{"compound": "CsCuF6", "space_group": "R-3", "system": "under biaxial strain of +1% in the (10-10) plane", "method": "DFT-HSE06", "calculated E_g (direct) [eV]": 2.952, "strain energy per atom [meV/atom]": 0.243, "mean biaxial stress (tension positive) [GPa]": 0.237}
{"compound": "AlB2N3", "space_group": "Cm", "method": "HSE06@PBE", "calculated E_g (direct) [eV]": 4.333}
{"compound": "BaSbO3", "space_group": "C2/m", "system": "ε = +2.25% along [001], all other strain components zero", "method": "DFT-HSE06", "calculated E_g (direct) [eV]": 2.687, "strain energy per atom [meV/atom]": 5.038, "uniaxial stress σ (positive in tension) [GPa]": 4.853, "experiment": "unstrained BaSbO3 (breathing-distorted cubic perovskite, Fm-3m): smallest direct gap 2.54 eV (powder, 300 K, diffuse reflectance spectroscopy)"}
{"compound": "SnSiGe2", "space_group": "Pmm2", "method": "DFT-r2SCAN", "remark": "doubtful: the gap is so narrow that the bands may be crossed or inverted", "calculated E_g (direct) [eV]": 0.138}
{"compound": "ZrSnS4", "space_group": "P-4m2", "system": "under uniaxial strain of -3% in the [001] direction", "method": "SCAN0", "calculated E_g (direct) [eV]": 2.765}
{"compound": "Cu2ZnSnS4", "space_group": "I-4", "system": "at 8 GPa", "method": "WC", "calculated E_g (direct) [eV]": 0.685}
{"compound": "InGa7Se7S", "space_group": "P3m1", "system": "under biaxial strain of +3% in the (0001) plane", "method": "MS2", "calculated E_g (direct) [eV]": 0.669}
{"compound": "mercuric molybdate", "space_group": "P2/c", "method": "DFT-HSE06", "calculated E_g (direct) [eV]": 3.186, "median of the optical transition energies [eV]": 6.380}
{"compound": "LaAlSe2", "space_group": "Cm", "system": "external pressure of 3 GPa", "method": "MS2", "remark": "doubtful", "calculated E_g (direct) [eV]": 0.747}
{"compound": "C6H4BrNO", "space_group": "P2_1", "system": "external pressure of 3 GPa", "method": "DD-RSH-CAM", "calculated E_g (direct) [eV]": 3.760}
{"compound": "CsRbK2Ca4P4", "space_group": "I4mm", "method": "TASK", "calculated E_g (direct) [eV]": 3.277}
{"compound": "Pb2S3", "space_group": "P21/c", "method": "DFT-HSE06", "calculated E_g (direct) [eV]": 0.899}
{"compound": "wurtzite zinc telluride", "space_group": "P6_3mc", "method": "HSE12s", "calculated E_g (direct) [eV]": 2.321, "m_h* (harmonic average over directions) [m₀]": 0.310, "experiment": "ZnTe (F-43m): hole mass 0.68 m_e; ZnTe (P63mc): band gap 2.3 eV (nanostructure, micro-photoluminescence of single nanowires at room temperature)"}
{"compound": "Te2SeSO8", "space_group": "Cm", "system": "under uniaxial strain of -0.5% in the [010] direction", "method": "DFT-HSE06", "calculated E_g (direct) [eV]": 4.410}
{"compound": "Cs4Mg2Cd2BiSb3", "space_group": "Fmm2", "system": "external pressure of 1.5 GPa", "method": "GLLB-SC", "calculated E_g (direct) [eV]": 0.785}
{"compound": "CuGaTi2O6", "space_group": "R3", "system": "under biaxial strain of -3.6% in the (10-10) plane", "method": "mBJ", "calculated E_g (direct) [eV]": 0.907}